DFT results

PBE run on trigonal GaNb2AsS4 (space group P-3m1, trigonal) finished: formation energy from the elements = -0.77 eV/atom
SevenNet-l3i5 (machine-learned potential) run on tetragonal PrAu2Al2 (space group P4/nmm, tetragonal), +0.75% biaxial strain parallel to (110) finished: volume = 20.9 Å^3/atom
PET-OMat-S (machine-learned potential) run on MnSe2O6 (space group P21/c) finished: volume = 14.7 Å^3/atom
PW91 run on trigonal ordered In0.25Ga0.25Al0.5P (space group P3m1, trigonal), +3% biaxial strain parallel to (0001) finished: softest optical mode frequency at q = 0 (negative if unstable) = 57.61 cm⁻¹
revPBE run on FeSb2 (space group Pnnm) (remark: doubtful) finished: electronic DOS in a window of about ±0.2 eV centered on the Fermi energy = 0.361 states/eV per atom
PBE0@PBE run on PbSnO2, sheet finished: theoretical lowest direct bandgap = 4.170 eV
PBE run on rhombohedral InAlO3 (space group R32, rhombohedral), -1.5% biaxial strain parallel to (11-20) finished: unit-cell parameter a = 5.198 Å, lattice parameter c = 13.56 Å, mass per unit volume = 5.883 g/cm^3, mean nearest-neighbour (NN) spacing = 1.970 Å, shortest Al–neighbor distance in the first coordination shell = 1.910 Å, longest Al–neighbour distance in the first coordination sphere = 1.993 Å
PBEsol run on SrHf7 (space group Pmm2) finished: volume = 23.1 Å^3/atom
PBEsol run on tetragonal ordered SrZr0.5Hf0.5O3 (space group P4/mbm, tetragonal) finished: formation energy from the elements = -3.40 eV/atom
r²SCAN run on TaTiW5Mo (space group R3m) finished: volume = 16.1 Å^3/atom
GFN1-xTB (tight binding) run on orthorhombic ordered Si0.5Ge0.5 (space group Pmm2, orthorhombic) (remark: without LO-TO splitting) finished: maximum zone-center phonon frequency (no LO-TO splitting) = 429 cm⁻¹ [experimental value: Si0.5Ge0.5 (diamond-type random alloy, Fd-3m): highest zone-centre phonon = 490 cm⁻¹ (film, 300 K, Raman scattering)]
rev-vdW-DF2 run on CrZn3Tl2Se4 (space group P-4m2), on the lattice of CrCo3Tl2Se4 finished: electronic DOS in a window of about ±0.2 eV centered on the Fermi energy = 0.432 states/eV per atom, spin polarization near the Fermi level = -5.22 %, maximum spin magnetic moment on a single atom = 3.194 μ_B
LDA run on trigonal WVSeTe3 (space group P3m1, trigonal) finished: electronic DOS in a window of about ±0.2 eV centered on the Fermi energy = 0.406 states/eV per atom, spin polarization near the Fermi level = -32.61 %, maximum spin magnetic moment on a single atom = 0.663 μ_B
GFN1-xTB (tight binding) run on SnSi4Ge5 (space group Cm), +1.5% uniaxial strain along [001] finished: volume = 24.1 Å^3/atom
r²SCAN+rVV10 run on InAg7O4 (space group C2/m) (remark: doubtful: it includes the strain energy of another functional's geometry) finished: formation energy from the elements = -0.22 eV/atom
SevenNet-0 (machine-learned potential) run on tetragonal lead scandium tantalum oxide (space group P4/mmm, tetragonal) (remark: without LO-TO splitting) finished: maximum zone-center phonon frequency (no LO-TO splitting) = 735 cm⁻¹ [experimental value: Pb2ScTaO6 (Fm-3m): highest zone-centre phonon = 823 cm⁻¹ (single crystal, Raman scattering)]
revTPSS run on wurtzite GaAs (space group P63mc) finished: volume = 22.8 Å^3/atom [experimental value: GaAs (F-43m): volume = 22.59 Å³/atom (diffraction)]
HSE06@PBE run on trigonal ZrSiC2 (space group P3m1, trigonal), +3% axial strain in the [1-100] direction finished: theoretical lowest direct bandgap = 1.439 eV
HSE06 run on trigonal Cd5ZnS6 (space group P3m1, trigonal), -0.5% biaxial strain parallel to (0001) finished: theoretical lowest direct bandgap = 2.342 eV
PBEsol run on monoclinic ordered NiGe0.5Si0.5 (space group P21/m, monoclinic), +2% biaxial strain parallel to (001) finished: longest Ge–neighbour distance in the first coordination sphere = 2.831 Å, strain along the (001) plane normal = -2.129 %
r²SCAN run on Tl2Al2SO3 (space group R-3m) (remark: doubtful: it includes the strain energy of another functional's geometry) finished: formation energy from the elements = -1.99 eV/atom
PBEsol run on hexagonal Ca2SbH (space group P-6m2, hexagonal), under 6 GPa pressure finished: volume = 28.4 Å^3/atom
PBE run on aluminium finished: electronic DOS in a window of about ±0.2 eV centered on the Fermi energy = 0.395 states/eV per atom, mean Fermi velocity ⟨vF⟩ = 15.06 10⁵ m/s, isotropic shear modulus μ (Hill approximation) = 31.54 GPa, Hill-averaged Young's modulus = 83.44 GPa, C11 = 114.4 GPa, C12 = 60.46 GPa [experimental value: shear modulus = 27 GPa (99.5% pure), Young's modulus = 70 GPa (fcc), C11 = 108 GPa (fcc), C12 = 60.7 GPa (fcc, 298 K)]
GLLB-SC run on Si3N4 (space group I-43d), on the lattice of Ge3N4 finished: theoretical lowest direct bandgap = 4.490 eV [experimental value: unstrained Si3N4 (c (cubic), Fd-3m): band gap = 4.8 eV]
r²SCAN+D3(BJ) run on monoclinic ordered Sn0.25Ge0.5Si0.25O2 (space group C2/m, monoclinic) finished: effective mass of electrons = 0.30 m0
r²SCAN run on ScAlO3 (space group C2/c) finished: minimum distance from Al to any other atom = 1.869 Å
r²SCAN run on tetragonal La2Cu2Cr3O10 (space group I4/mmm, tetragonal) finished: net spin moment = 0.01 μB per atom
HSE06+D3(BJ)-ATM run on wurtzite GeC (space group P63mc) finished: theoretical VBM–CBM gap = 3.21 eV
LDA run on tetragonal BaSnO2 (space group P4mm, tetragonal) (remark: doubtful) finished: harmonic mean of the directional hole effective masses = 1.016 m0
PET-OMat-S (machine-learned potential) run on LiScS2 (space group R-3m) finished: compression modulus = 54 GPa
LDA run on orthorhombic ordered W0.25Mo0.75Te2 (space group Imm2, orthorhombic), +1.5% axial strain in the [001] direction finished: harmonic mean of the directional hole effective masses = 1.278 m0
PBEsol run on orthorhombic ordered Hf0.25Zr0.25Ti0.5N (space group Pmmm, orthorhombic) finished: volume = 10.6 Å^3/atom